Computed values

As measured, SiO2 (P42/mnm) has an optical gap of 8.75 eV (single crystal, 290 K, optical absorption threshold). Within HSE06@PBE, silica (R32) is found to have a calculated minimum direct energy gap of 7.384 eV.